Computed values

We ran PBEsol on AsGaInP (Pmm2) and found that its incompressibility is 68 GPa.
We ran PBE+U on KNb₂O₇V (Pmc2₁) and found that its ΔE_f is -2.8 eV atom⁻¹.
When As₅Ga₃In₃P (Pmm2) (+0.75% uniaxial strain along [001]) is calculated with PBEsol0, the theoretical energy gap is 1.5 eV.
We ran PBEsol on a sheet of WMoTe4 and found that its ionization potential (IP) is 4.9 eV.
When PtPb4 (Ccce) is calculated with rVV10, the N(E) within ~0.2 eV of E_F is 0.477 states/eV per atom.
When W5Mo2 (Fmmm) (-3% biaxial strain in the (001) plane) is calculated with PET-OMat-S (machine-learned potential), the E_strain is 48.26 meV atom⁻¹ and the average of the two in-plane principal stresses (tension taken as positive) is -17.05 GPa.
When CdZn5S6 (P3m1) is calculated with PBE, the volume is 21 Å^3/atom.
We ran PBEsol on AlInN₂ (R-3m) (remark: doubtful) and found that its electron band mass is 0.19 m_e.
We ran PBE+D3 on AlGa₂In₂N₅ (C222₁) and found that its hole conductivity effective mass (directional harmonic mean) is 0.284 m_e.
When PtBrCl (Cc) (+1% biaxial strain in the (010) plane) is calculated with rev-vdW-DF2, the volume is 26 Å^3/atom.
When Co₃Ni₂Si₁₀ (Immm) (+3% biaxial strain in the (001) plane) is calculated with GFN1-xTB (tight binding), the E_strain is 11.72 meV atom⁻¹ and the average of the two in-plane principal stresses (tension taken as positive) is 3.893 GPa.
We ran LDA on delta-titanium nitride and found that its volume is 9 Å^3/atom. Measurements on TiN (Fm-3m) find a volume of 9.51 Å³/atom (diffraction).
When Ga₃In₂Sb₅ (R3m) is calculated with SevenNet-l3i5 (machine-learned potential), the stiffness matrix element C44 is 12.96 GPa.
We ran GFN1-xTB (tight binding) on carbon (Fmmm) (+3% shear strain between [010] and [001]) and found that its E_strain is -0.016 meV atom⁻¹ and its shearing stress is -0.018 GPa.
When AgInAsCl (P3m1) (+2% biaxial strain in the (0001) plane) is calculated with LDA, the lowest zone-centre optic mode frequency (negative when imaginary) is 26.44 cm⁻¹.
We ran SevenNet-l3i5 (machine-learned potential) on Co₈Nb₃Ta (R3m) (+1.6% uniaxial strain along [0001], other dimensions held) and found that its E_strain is 3.201 meV atom⁻¹ and its uniaxial stress (tension positive) is 4.962 GPa.